Calculated properties

crystal; space group; case; theory; remark; result; measured
Nb5Ag; Cmmm; in the Nb5Cu lattice; HSE06; -; density of states within about 0.2 eV of the Fermi level 0.713 states/eV per atom; -
NiNbP2; P63/mmc; -; vdW-DF2; -; density of states within about 0.2 eV of the Fermi level 0.487 states/eV per atom; -
hexagonal Mn3Ge; P63/mmc; -2.4% biaxial strain in the (11-20) plane; PBEsol; -; "density of states within about 0.2 eV of the Fermi level 1.268 states/eV per atom; spin polarisation near the Fermi level 46.34 %; largest spin moment on one atom 1.494 μB; energy relative to the unstrained cell 13.61 meV/atom; mean in-plane stress, positive in tension -7.642 GPa"; unstrained Mn3Ge (hexagonal, breathing kagome, P63/mmc): ordered moment 2.2 μB (for Mn, 10 K, polarized neutron diffraction)
BaPt2As; I-42d; -2% uniaxial strain parallel to [110]; HISS; doubtful; density of states within about 0.2 eV of the Fermi level 0.184 states/eV per atom; -
LiPtIn2; Fm-3m; -; LDA (VWN); -; "density of states within about 0.2 eV of the Fermi level 0.251 states/eV per atom; mean Fermi velocity 10.86 10⁵ m/s"; -
ZrIr2SSe5; Cm; at 1.5 gigapascals; HSE06; doubtful: the average over energy may be far from the value at the Fermi level itself, and can even change the other way; density of states within about 0.2 eV of the Fermi level 0.387 states/eV per atom; -
HfPdGe; P-6m2; -; HSE06; -; "density of states within about 0.2 eV of the Fermi level 0.304 states/eV per atom; mean Fermi velocity 6.567 10⁵ m/s"; -
Ni5Sn; R32; -; mBEEF; -; density of states within about 0.2 eV of the Fermi level 1.278 states/eV per atom; -
Ag2Sb; Fm-3m; -; LDA; -; "density of states within about 0.2 eV of the Fermi level 0.358 states/eV per atom; mean Fermi velocity 9.624 10⁵ m/s; shear modulus (Hill average) 5.27 GPa; Young's modulus (Hill average) 15.51 GPa; elastic constant C11 91.88 GPa; elastic constant C12 85.20 GPa"; -
TiNiCuAl; P-6m2; -; r2SCAN; -; density of states within about 0.2 eV of the Fermi level 0.596 states/eV per atom; -
NbMoRhAl; P4mm; -; OFR2; -; "density of states within about 0.2 eV of the Fermi level 0.851 states/eV per atom; mean Fermi velocity 2.898 10⁵ m/s"; -
Ru4RhAg; P-6m2; -; rev-vdW-DF2; -; density of states within about 0.2 eV of the Fermi level 1.032 states/eV per atom; -
Mo6GeSi; Pm-3; -; r2SCAN; -; density of states within about 0.2 eV of the Fermi level 0.473 states/eV per atom; -
LaTiPd2; P4/mmm; in the LaScPd2 lattice; LDA; -; density of states within about 0.2 eV of the Fermi level 1.236 states/eV per atom; -
ZrTi2InB; P4/mmm; -; r2SCAN+SOC; -; density of states within about 0.2 eV of the Fermi level 0.660 states/eV per atom; -
Si2CGe; P3m1; -; r2SCAN; -; "density of states within about 0.2 eV of the Fermi level 0.184 states/eV per atom; mean Fermi velocity 4.733 10⁵ m/s; Drude plasma energy (mean over directions) 2.791 eV; Drude plasma energy (in the basal plane) 3.132 eV; Drude plasma energy (along c) 1.939 eV; resistivity times mean free path, ρλ (mean over directions) 32.31 10⁻¹⁶ Ω m²"; -
D022 TaPt3; I4/mmm; -; PBEsol+SOC; -; "density of states within about 0.2 eV of the Fermi level 0.395 states/eV per atom; mean Fermi velocity 5.044 10⁵ m/s"; -
C15b MgCu4Sn; -; (001) in-plane biaxial strain of +2%; HSE06; -; "density of states within about 0.2 eV of the Fermi level 0.128 states/eV per atom; energy relative to the unstrained cell 5.740 meV/atom; mean in-plane stress, positive in tension 3.023 GPa"; -
Cu2GeS3; Imm2; +1.2% uniaxial strain along [001]; optB88-vdW; -; density of states within about 0.2 eV of the Fermi level 0.082 states/eV per atom; -
RhCu3; Pmmm; -; PBEsol; -; "density of states within about 0.2 eV of the Fermi level 0.895 states/eV per atom; mean Fermi velocity 3.279 10⁵ m/s; shear modulus (Hill average) 57.50 GPa; Young's modulus (Hill average) 156.9 GPa; Drude plasma energy (mean over directions) 5.811 eV; resistivity times mean free path, ρλ (mean over directions) 6.851 10⁻¹⁶ Ω m²"; -
AuCd-type MoPt; -; sheared by +1.2% between the [010] and [001] axes; r2SCAN+SOC; -; "density of states within about 0.2 eV of the Fermi level 0.671 states/eV per atom; mean Fermi velocity 3.782 10⁵ m/s; energy relative to the unstrained cell 0.919 meV/atom; shear stress 1.613 GPa"; -
Rh3Cd2Sb; P-3m1; in the Rh3Zn2Sb lattice; HSE12s+SOC; -; density of states within about 0.2 eV of the Fermi level 0.403 states/eV per atom; -
Sr2PtPd3; R-3m; -; optB86b-vdW; -; density of states within about 0.2 eV of the Fermi level 0.540 states/eV per atom; -
RuNiGaMg; Pmmm; -; r2SCAN; -; "density of states within about 0.2 eV of the Fermi level 0.404 states/eV per atom; mean Fermi velocity 4.941 10⁵ m/s; Drude plasma energy (mean over directions) 4.920 eV; resistivity times mean free path, ρλ (mean over directions) 12.64 10⁻¹⁶ Ω m²"; -